WS2 in P63/mmc
functional: HSE06@PBE
calculated band-gap energy: 1.33 eV
measured: band gap = 1.35 eV (layer-type)

tetragonal NaLiGa2Te4 in I-4, No. 82
functional: r²SCAN
highest Γ-point phonon frequency of the simulation cell: 254.0 cm-1

monoclinic HfZr5N6 in C2/m, No. 12, (010) surface plane, 14.5 Å thin film
functional: PBE
E_vac − EF: 2.94 eV

orthorhombic gallium arsenide in Cmc21, No. 36, Sn-on-Ga substitution (SnGa), doped at 1 in 16, biaxially strained by +1% in the (10-10) plane
functional: PBEsol
lattice constant a: 4.028 Å
b: 6.948 Å
lattice parameter c: 6.640 Å
mean dopant-site bond length (CN = 4): 2.638 Å
relative change in mean atomic volume: 1.157 %

hexagonal aluminum monoxycarbide in P-6m2, No. 187
functional: LDA
calculated direct gap Eg,dir: 1.841 eV

CdSb in Pbca, (010) surface, 12.2 Å film
functional: LDA
IP: 4.61 eV

trigonal zinc silicon nitride in P3m1, No. 156, neutral interstitial Si (Si_i), 36-atom supercell, referenced to the pure elements
functional: PBE
remark: doubtful: it includes the strain energy of another functional's geometry
defect formation enthalpy ΔHf: 4.51 eV

trigonal SnSSe in P3m1, No. 156, neutral missing Se atom (VSe) (site 1 of 4), 36-atom supercell, referenced to the pure elements
functional: PBE+D3(BJ)
defect formation enthalpy ΔHf: 1.30 eV

Al4Hf2C5 in R-3m
functional: PW91
N(E) within ~0.4 eV of EF: 0.148 states/eV per atom

Hf2SnSO5, free-standing 2D crystal
functional: PBEsol
remark: doubtful
EA: 4.48 eV

ZrV2N3 in P-3m1
functional: PBEsol
volume per atom: 9.5 Å³/atom

orthorhombic SnGeSe2 in Cmc21, No. 36, (110) surface plane, 8.3 Å thin film
functional: PET-OMat-S (machine-learned potential)
surface energy σ: 0.17 J/m²

BCT-zinc oxide
functional: PBE0@PBE
calculated direct gap Eg,dir: 3.412 eV
measured: ZnO (wurtzite, P63mc): band gap = 3.2 eV

hexagonal NaAg2 in P6/mmm, No. 191, Cd-on-Ag substitution (CdAg), 1 out of 18
functional: r²SCAN
remark: doubtful
ΔE_sub: -0.19 eV

hexagonal mercury sulfide in P63mc, No. 186
functional: LDA
remark: doubtful: it includes the strain energy of another functional's geometry
heat of formation: -0.29 eV atom⁻¹
measured: HgS (P3121): formation enthalpy = -58.2 kJ/mol (298 K, red form)

HfPtS2Te2 in Pm, sheet, 2 layers
functional: LDA
remark: doubtful
E_vac − EF: 5.59 eV

hexagonal Zr5GaSn3 in P63/mcm, No. 193
functional: PET-MAD-S 1.6 (machine-learned potential)
volume per atom: 21.5 Å³/atom
measured: volume = 21.21 Å³/atom (diffraction)

Si2C in Pm
functional: PBEsol
remark: doubtful
N(E) within ~0.4 eV of EF: 0.181 states/eV per atom

triclinic YTaBr2Cl6 in P1, No. 1
functional: PBE+D3(BJ)
nearest-neighbor distance averaged over Br atoms: 2.570 Å

orthorhombic Ta3CN2 in Amm2, No. 38
functional: PET-OMAD-S (machine-learned potential)
volume per atom: 11.5 Å³/atom

trigonal ZrTa2C3 in P-3m1, No. 164, N-on-C substitution (NC) (site 2 of 4), 1 out of 18
functional: PET-OMat-S (machine-learned potential)
ΔE_sub: -1.38 eV

trigonal InAl2P3 in P3m1, No. 156, (11-20) surface plane, 7.9 Å thin film
functional: HSEsol
calculated band-gap energy: 2.02 eV

Fe2PCl in P4mm, sheet, 1 layer
functional: rev-vdW-DF2
average nearest-neighbour interatomic distance: 2.328 Å
geometric thickness (center to center of the outermost atoms): 3.256 Å
lattice constant a: 3.422 Å

TaIrSi in Pnma, Ga substituting for Si, 25% Ga
functional: LDA
N(E) within ~0.4 eV of EF: 0.419 states/eV per atom